| Formula | Symmetry | System | Functional | Remark | Result | experimental value |
|---|---|---|---|---|---|---|
| Li₂MnV₃O₈ | R3m, No. 160 | - | MACE-MPA-0 (machine-learned potential) | - | lowest optical phonon at the zone centre (negative if imaginary) -291.4 cm⁻¹ | - |
| Mn₂CoNi | P4/mmm, No. 123 | - | WC | - | density of states within about 0.2 eV of the Fermi level 0.823 states/eV per atom; mean Fermi velocity 2.467 10⁵ m/s; spin polarisation near the Fermi level 47.55 %; largest spin moment on one atom 3.176 μB | - |
| Sr₂BiNbO₆ | P4/mmm, No. 123 | - | AM05 | - | density of states within about 0.2 eV of the Fermi level 0.126 states/eV per atom | - |
| 1T-RhTe2 | P-3m1 | +1.2% biaxial strain in the (0001) plane | r2SCAN+rVV10 | - | volume 24.4 Å³/atom | unstrained RhTe2 (Pa-3): volume = 22.27 Å³/atom (diffraction) |
| CuNbO3 | Cc | - | r²SCAN | - | energy relative to the R-3c structure -2.93 meV/atom | - |
| 4H-ZnSe | P63mc | - | GGA-PBEsol | - | volume 22.5 Å³/atom | ZnSe (F-43m): volume = 22.76 Å³/atom (diffraction) |
| ordered W₀.₇₅Mo₀.₂₅S₂ | P6̄m2, No. 187 | - | rev-vdW-DF2 | - | energy of formation -0.98 eV/atom | - |
| SrYCo₄C₄ | F222, No. 22 | (001) in-plane biaxial strain of -3%, no out-of-plane cell relaxation | GGA-PBEsol | - | calculated band gap 0.00 eV | - |
| CsO | Immm, No. 71 | (100) in-plane biaxial strain of +2%, no out-of-plane cell relaxation | HSE06@PBE | - | calculated band gap 3.38 eV | - |
| ordered Hf₀.₅Zr₀.₅O₂ | Cm, No. 8 | using the HfTiO₄ cell parameters | PW91 | - | calculated smallest direct gap 4.810 eV | - |
| h-BN | P6₃/mmc, No. 194 | -1% (0001) biaxial strain | mBJ | - | calculated smallest direct gap 5.445 eV | BN (hexagonal (layered), P63/mmc): smallest direct gap = 6.42 eV (film, 300 K, photocurrent excitation spectroscopy) |
| InAlO₃ | Pm3̄m, No. 221 | under 6 GPa pressure | LDA (VWN) | - | density of states within about 0.2 eV of the Fermi level 0.259 states/eV per atom | - |
| Sc₂BiAlO₆ | R3, No. 146 | - | r²SCAN | doubtful: it includes the strain energy of another functional's geometry | energy of formation -2.98 eV/atom | - |
| TiVP₄O₁₄ | P1, No. 1 | - | GGA-PBE | - | volume 13.4 Å³/atom | - |
| ordered MoS₀.₅Se₀.₅Te | P3m1, No. 156 | - | PBE+D3(BJ) | - | lattice constant a 3.351 Å; lattice constant c 12.97 Å; density 7.346 g/cm³; mean distance to the nearest neighbour 2.556 Å | - |
| ZrMoS₂ | Pmm2, No. 25 | - | MACE-MPA-0 (machine-learned potential) | - | energy of formation -0.92 eV/atom | - |